Computed values

formula	space group	case	measured	functional	remark	result
InGaSbBi	R3m	2 + 2 superlattice	-	GGA-PBEsol	-	formation energy per atom 0.01 eV atom⁻¹
Mn2Co2SbAs	P-4m2, #115	1/1 superlattice	-	PET-OMat-S (machine-learned potential)	-	atomic volume 15.2 Å³/atom
Al2GeI2	-	nanosheet, bilayer, 0° twist, I atop Ge	-	r2SCAN+D3(BJ)	-	calculated energy band gap 0.00 eV
Cd2ZnHgS2Se2	R3m, #160	2/2 superlattice	-	Stillinger-Weber (force field)	-	atomic volume 25.1 Å³/atom
CdCl2	-	nanosheet, bilayer, 0° twist, Cl atop Cd	-	PBE+D3(BJ)	-	unit cell dimension a 3.850 Å; mean nearest-neighbor separation 2.653 Å; thickness t measured between outermost atomic centres 8.798 Å; interlayer separation d (center to center) 5.893 Å
ZrCrN2	P4/mmm	-	-	PET-OMat-S (machine-learned potential)	-	elastic stiffness c44 101.2 GPa; maximum zone-centre vibrational frequency of the computational cell 527.8 1/cm; isotropic Poisson ratio (VRH) 0.242; longitudinal acoustic velocity (polycrystalline average) 7.526 km s⁻¹; speed of sound (shear waves, polycrystal) 4.392 km s⁻¹; θ_D^el 654.0 K
Sb2SSeTe	-	nanosheet, bilayer, 0° twist, Te atop S	-	HSE03	doubtful: the step to a band edge, which was taken from another method's bands, may not hold here	calculated E_g^dir 0.417 eV
ZrS2	-	nanosheet, bilayer, 180° twist, S above subsurface S	-	HSEsol	-	conduction band minimum below the vacuum level 5.16 eV
TiGeSi	F222, #22	-	-	DFT-LDA	-	calculated energy band gap 0.00 eV
CsLu2CAs	P4mm, #99	-	-	GGA-PBEsol	-	formation energy per atom -0.37 eV atom⁻¹
Y2Au2SnGe	P3m1, #156	1/1 superlattice	-	GGA-PBE	-	atomic volume 22.6 Å³/atom
Pb2CSn	P-4m2	-	-	DFT-LDA	-	calculated energy band gap 0.00 eV
BiSbSeTe2	-	sheet	-	HSE03	doubtful	ionisation energy 5.41 eV
TaWN2	P3m1, #156	-	-	GGA-PBE	-	average DOS within approximately ±0.4 eV of the Fermi level 0.630 states/eV per atom
WSSe	-	nanosheet	-	PBE+D3(BJ)	-	calculated E_g^dir 1.814 eV
CuAu-ordered Ga2AsSb	-	-	-	GGA-PBE	-	formation energy per atom -0.22 eV atom⁻¹
CaAlIn	P-4m2	2 + 2 superlattice	-	PET-OMat-S (machine-learned potential)	-	atomic volume 24.6 Å³/atom
CsCl-type LiAg	-	-	-	GGA-PBEsol	-	calculated energy band gap 0.00 eV
CoCu	P4/mmm	1 + 1 superlattice	-	GGA-PBEsol	-	magnetization M 0.89 μB/atom
SnPbGeSi	P-4m2, #115	4/4 superlattice	-	GGA-PBEsol	-	atomic volume 29.0 Å³/atom
LaYCF	R-3m	4 + 4 superlattice	-	PET-MAD-S 1.6 (machine-learned potential)	-	atomic volume 18.1 Å³/atom
anatase HfO2	-	-	HfO2 (P21/c): volume = 11.53 Å³/atom (diffraction)	PET-MAD-S 1.6 (machine-learned potential)	-	atomic volume 14.0 Å³/atom
FeCoPdNi	Pmmm	-	-	GGA-PBEsol	-	formation energy per atom -0.01 eV atom⁻¹
RbKCl2	P4/mmm, #123	1/1 superlattice	K0.5Rb0.5Cl (alloy, rock salt, Fm-3m): bulk modulus = 16.9 GPa (300 K, adiabatic, from single-crystal constants, resonance)	r2SCAN+D3(BJ)	-	bulk modulus B_0 24 GPa
GaAlSb2	Cm	-	-	GGA-PBEsol	-	formation energy per atom -0.11 eV atom⁻¹
Zn2SeTe	P-4m2, #115	-	-	PBE+D3(BJ)	-	harmonic mean of the directional hole effective masses 0.186 m0
LiAsSe2	Cm	-	LiAsSe2 (Cc): optical gap = 1.06 eV (at an unstated temperature)	GW (G₀W₀@PBE)	-	calculated energy band gap 0.63 eV
Ruddlesden–Popper Li2SrTa2O7	I4/mmm, #139	-	volume = 11.83 Å³/atom (diffraction)	DFT-LDA	-	atomic volume 11.5 Å³/atom
PdPtSi2	P2_1/m, #11	1/1 superlattice	-	PET-MAD-S 1.6 (machine-learned potential)	-	G_Hill 69.27 GPa; Hill Young's modulus E_H 181.1 GPa; maximum zone-centre vibrational frequency of the computational cell 381.4 1/cm; isotropic Poisson ratio (VRH) 0.307; longitudinal acoustic velocity (polycrystalline average) 5.004 km s⁻¹; speed of sound (shear waves, polycrystal) 2.642 km s⁻¹
CdSc2Se4	-	nanosheet, bilayer, 0° twist, Se atop Sc	-	GGA-PBEsol	-	conduction band minimum below the vacuum level 4.31 eV
NiClBr	-	nanosheet, bilayer, 180° twist, Cl on top of Ni	-	MS2	-	magnetization M 0.67 μB/atom
LaSiGe	I-4m2, #119	1/1 superlattice	-	GGA-PBE	-	crystal density 5.751 g/cc; mean nearest-neighbor separation 2.713 Å; unit cell dimension a 4.284 Å; c-axis lattice parameter 15.08 Å; mean bond length at the Si site for 3-fold coordination 2.450 Å; mean bond length at the Ge site for 3-fold coordination 2.536 Å